Computed values

Ti5Al2C3 MAX phase, (10-10) plane strained biaxially by -0.5% / PET-MAD-S 1.6 (machine-learned potential) / cell volume per atom 13.1 A^3/atom
Ga2S2Se [#164], at p = 1 GPa / PBE+D3(BJ) / cell volume per atom 22.1 A^3/atom
B2 ruthenium monosilicide, at p = 6 GPa / PET-MAD-S 1.6 (machine-learned potential) / cell volume per atom 12.1 A^3/atom
PbSi3C2Ge2 [#35], uniaxially strained by -2% along [001] / SevenNet-l3i5 (machine-learned potential) (remark: doubtful: it relaxed to a cell whose proportions differ from the given one's by over 8%) / cell volume per atom 17.6 A^3/atom
ScAl3O6 [R-3] / LDA / cell volume per atom 9.5 A^3/atom
AgAl5 [Pmmn], at 1.5 GPa / PET-MAD-S 1.6 (machine-learned potential) / cell volume per atom 16.0 A^3/atom
Nb2VN3 [#187], (0001) plane strained biaxially by +2.4% / CHGNet 0.3.0 (machine-learned potential) / cell volume per atom 10.6 A^3/atom
CsBiF4 [R-3m], at 1.5 GPa / PBEsol / cell volume per atom 19.0 A^3/atom
ferruccite (sodium tetrafluoroborate) [#63], (100) plane strained biaxially by +1% / SevenNet-0+D3(BJ) (machine-learned potential) / cell volume per atom 12.1 A^3/atom; vs measured: unstrained NaBF4 (Cmcm): volume = 12.11 Å³/atom (diffraction)
TaWSe4 [C2/m] / PBE+D3(BJ) / cell volume per atom 20.5 A^3/atom
Ni [Fm-3m] / PBE / cell volume per atom 10.9 A^3/atom; vs measured: volume = 10.94 Å³/atom (293 K, diffraction)
Se (selenium) [#12] / r²SCAN+D4 / cell volume per atom 22.5 A^3/atom; vs measured: Se (P21/c): volume = 30.28 Å³/atom (diffraction)
Lu4OsFe6Ge6 [#229] / PBE / cell volume per atom 15.6 A^3/atom
FePt3Ni2 [#10], (001) plane strained biaxially by +1.6% / PET-OMat-S (machine-learned potential) / cell volume per atom 13.7 A^3/atom
GaAlO3 [#161] / PET-OMat-S+D3(BJ) (machine-learned potential) / cell volume per atom 9.2 A^3/atom
Sn2GeC [#24], (001) plane strained biaxially by +1.2% / PBEsol / cell volume per atom 21.1 A^3/atom